r²SCAN predicts that an In atom occupying a Hg lattice site (In_{Hg}) in stannite HgCu₂SiTe₄ [I-42m, #121] (substituted fraction x = 1/4) has an a-axis lattice constant of 6.206 Å, a c-axis length of 11.75 Å, a mean dopant–neighbour distance over the 4 closest atoms of 2.898 Å and a change in cell volume per atom of 0.964 %. GGA-PBE predicts that Na₄RbCsB₂O₆ [Pmm2, #25] (remark: doubtful) has a directional harmonic mean hole mass ⟨1/mh*⟩⁻¹ of 2.678 m_0. GGA-PBEsol predicts that the (110) surface of MnCoNi2 [F-43m] (7.9 Å film) (remark: doubtful) has a density of states within about 0.2 eV of the Fermi energy of 1.185 states/eV per atom. r²SCAN gives a 2D sheet of SnZrS₂Se₂ [Pm, #6] (1 layer thick) (remark: doubtful: it includes the strain energy of another functional's geometry) a ΔEf of -1.0 eV atom⁻¹. GGA-PBE predicts that the (110) surface of TiMg [Pm-3m] (11.8 Å film) (remark: doubtful: it includes the strain energy of another functional's geometry) has an E_surf of 1.4 J m⁻². HSE03 predicts that a (10-10)-oriented surface of Pb₃S₂Se [P-3m1, #164] (film 14.6 angstroms in thickness) has an electron affinity (EA) of 3.9 eV. GGA-PBEsol gives Al₄Ni₃ [C2/m, #12] a ΔEf of -0.4 eV atom⁻¹. PET-OMat-S+D3(BJ) (machine-learned potential) predicts that an In atom occupying a Hg lattice site (In_{Hg}) in HgCd₂S₂Se [P3m1, #156] (substituted fraction x = 1/4) has an energy of substitution of -0.7 eV. GGA-PBE predicts that a Mg atom occupying an Al lattice site (Mg_{Al}) in AlN (substituted fraction x = 1/18) has a net spin magnetic moment per cell of 0.924 μB and a largest on-site spin moment of 0.137 μB. GGA-PBEsol predicts that a (100)-oriented surface of B19 PtTi (film 6.9 angstroms in thickness) (remark: doubtful: it includes the strain energy of another functional's geometry) has an E_surf of 2.2 J m⁻². LDA predicts that the (10-10) surface of TiS [P63/mmc] (8.3 Å film) has an E_surf of 1.5 J m⁻². LDA predicts that Bi-I has a density of states within about 0.2 eV of the Fermi energy of 0.099 states/eV per atom. GGA-PBEsol gives AlCuSiSe₄ [C2, #5] (remark: doubtful) a density of states within about 0.4 eV of the Fermi energy of 0.285 states/eV per atom. LDA gives Al₄InScN₆ [Cm, #8] an average electron effective mass of 0.31 m_0. GGA-PBEsol predicts that a B atom occupying a C lattice site (B_{C}) (site 3 of 7) in Nb₂Ta₃Ti₂C₇ [R3m, #160] (14.3% B substitution) has an a-axis lattice constant of 3.130 Å, a c-axis length of 53.67 Å, a mean dopant–neighbour distance over the 6 closest atoms of 2.243 Å and a change in cell volume per atom of 1.359 %. PET-OMAD-S (machine-learned potential) predicts that a (10-10)-oriented surface of Mg₂Li [P-3m1, #164] (film 10.9 angstroms in thickness) has an E_surf of 0.6 J m⁻². LDA gives a Cl atom occupying a Se lattice site (Cl_{Se}) in a sheet of TaSe₂ (4.17% Cl substitution) a density of states within about 0.4 eV of the Fermi energy of 0.583 states/eV per atom. r²SCAN predicts that the (11-20) surface of Ca2N [R-3m] (9.0 Å film) has an E_surf of 1.0 J m⁻². As measured, Mg0.5Zn0.5O (alloy) has a band gap of 4.5 eV (film). PBE+D3 gives a (010)-oriented surface of ZnMgO₂ [Cmmm, #65] (film 7.9 angstroms in thickness) a calculated band gap of 0.0 eV. SCAN predicts that an Al atom occupying a Si lattice site (Al_{Si}) (site 1 of 2) in ZrHfSi₂O₈ [I-4m2, #119] (substituted fraction x = 1/6) (remark: doubtful: it includes the strain energy of another functional's geometry) has an energy of substitution of 2.9 eV. When KNaSe (Pnma) is measured, the volume is 28.00 Å³/atom (diffraction). SevenNet-l3i5+D3(BJ) (machine-learned potential) predicts that KNaSe [F-43m] has a V/N of 31 Å3/atom. r²SCAN gives luzonite AlGa3As4 [P-43m] a V/N of 23 Å3/atom. GGA-PBE predicts that a neutral Br vacancy (V_{Br}) in a sheet of Ge₂PBr (32-atom simulation cell, biaxially strained in-plane by +2%) (remark: doubtful: the moment doesn't fit the electron count, so bands are partly filled on this k-mesh) has a net spin magnetic moment per cell of 0.564 μB and a largest on-site spin moment of 0.197 μB. LDA gives NiPt₂CoSi₄ [Pm, #6] ((001) biaxial strain ε∥ = +0.5%, ordered-cell indexing) a density of states within about 0.4 eV of the Fermi energy of 0.276 states/eV per atom. Experiment gives Al (phase not stated) a work function of 4.28 eV (electrode, literature value used for barrier calculation). PW91 predicts that a (10-10)-oriented surface of hcp Al (film 12.3 angstroms in thickness) has a work function φ of 4.2 eV. GGA-PBEsol predicts that Ge₅Si₇ [Cm, #8] has a calculated maximum gap around the Fermi energy of 0.422 eV and a calculated electronic gap between occupied and empty levels of 0.422 eV. GGA-PBE predicts that Al₆Ni₃CoRu₂ [Cmmm, #65] has an a-axis lattice constant of 4.166 Å, a unit-cell edge length b of 12.49 Å and a c-axis length of 5.777 Å. PW91 gives ZrHf₄N₅ [Immm, #71] a density of states within about 0.4 eV of the Fermi energy of 0.300 states/eV per atom. HSE06@PBE predicts that the (11-20) surface of LiInAsCl [R3m] (8.4 Å film) has a calculated band gap of 2.3 eV. HSE06@PBE gives a (010)-oriented surface of SnGeS₂ [Cm, #8] (film 3.9 angstroms in thickness) an ionization potential (IP) of 5.3 eV. When undoped SnO2 (P42/mnm) is measured, the band gap is 3.47 eV (298 K). HSE06 gives a neutral Sn vacancy (V_{Sn}) in rutile SnO₂ [P4₂/mnm, #136] (24-atom supercell) (remark: doubtful) a calculated maximum gap around the Fermi energy of 0.755 eV. revTPSS gives a neutral Si vacancy (V_{Si}) (site 5 of 9) in SnSi₉ [Cm, #8] (30-atom simulation cell, Si-rich chemical potentials) (remark: doubtful: it includes the strain energy of another functional's geometry) a defect formation enthalpy ΔHf of 3.1 eV.